Cu3Sn [P63/mmc] (+3% biaxial strain in the (11-20) plane) was studied in DFT (LDA), where its atomic volume equals 14 A^3/atom. In the lab, unstrained Cu3Sn (Cmcm) shows a volume of 14.29 Å³/atom (293 K, diffraction).

3R-MoSe2 [R3m] was studied in rev-vdW-DF2, where its atomic volume equals 21 A^3/atom.

Within DFT-r2SCAN, FrRb2I2Br [Cm] is found to have an atomic volume of 51 A^3/atom.

BiMoN3 [Pmc21] was studied in r2SCAN+SOC, where its atomic volume equals 14 A^3/atom.

Cu2Sb-type MnAlGe [P4/nmm] (+1% biaxial strain in the (110) plane) was studied in DFT (LDA), where its atomic volume equals 14 A^3/atom. Measurements on unstrained MnAlGe (P4/nmm) find a volume of 15.15 Å³/atom (diffraction).

Within DFT-r2SCAN, Rb2MgGeTe4 [I-42m] (+1.6% biaxial strain in the (100) plane) is found to have an atomic volume of 37 A^3/atom.

Within DFT-HSE06, NiCoGa2 [P4/mmm] is found to have an atomic volume of 12 A^3/atom.

LaPdSi [P-6m2] (-1.2% uniaxial strain along [1-100]) was studied in AM05, where its atomic volume equals 22 A^3/atom.

Within PBEsol+D3(BJ), Sr2IrH5 [I4mm] is found to have an atomic volume of 13 A^3/atom.

TiTaNbC3 [P4mm] was studied in PET-OMat-S (machine-learned potential), where its atomic volume equals 11 A^3/atom.

Sn2GeS3 [Cm] was studied in DFT-HSE06, where its atomic volume equals 24 A^3/atom.

Hf2Mo [P4/mmm] was studied in DFT-HSE06, where its atomic volume equals 20 A^3/atom.

Within DFT-r2SCAN, ZrCoBi [F-43m] is found to have an atomic volume of 20 A^3/atom.

Sn2Zn3Te5 [I-4m2] was studied in DFT-r2SCAN, where its atomic volume equals 35 A^3/atom.

Sn6Si3Ge [R3m] (+0.5% uniaxial strain along [11-20]) was studied in MACE-MPA-0 (machine-learned potential), where its atomic volume equals 29 A^3/atom.

Within MACE-MPA-0 (machine-learned potential), orthorhombic PtSi [Pnma] is found to have an atomic volume of 15 A^3/atom. Experimentally, it has a volume of 14.95 Å³/atom (diffraction).

delafossite AgInO2 [R-3m] (+2% uniaxial strain along [11-20]) was studied in DFT-PBEsol, where its atomic volume equals 15 A^3/atom. When unstrained AgInO2 (R-3m) is measured, the volume is 14.63 Å³/atom (diffraction).

C40 NbSi2 [P6222] was studied in DFT-HSE06, where its atomic volume equals 14 A^3/atom. In the lab, it shows a volume of 14.60 Å³/atom (diffraction).

Within DFT-HSE06, orthorhombic perovskite MgTiO3 is found to have an atomic volume of 10 A^3/atom. As measured, MgTiO3 (R-3) has a volume of 10.26 Å³/atom (diffraction).

eta-AuSn4 [Ccce] (+1.6% uniaxial strain along [100]) was studied in PET-OMAD-S (machine-learned potential), where its atomic volume equals 25 A^3/atom. Measurements on unstrained AuSn4 (Aea2) find a volume of 24.84 Å³/atom (diffraction).

Within DFT-r2SCAN, AgAlSeTe [I212121] is found to have an atomic volume of 28 A^3/atom.

Ta2WMoP4 [Pmm2] was studied in TM, where its atomic volume equals 15 A^3/atom.

Within DFT-r2SCAN, TiMnIrSn [F-43m] is found to have an atomic volume of 15 A^3/atom.

AgAuS2 [C2/m] was studied in DFT (LDA), where its atomic volume equals 18 A^3/atom.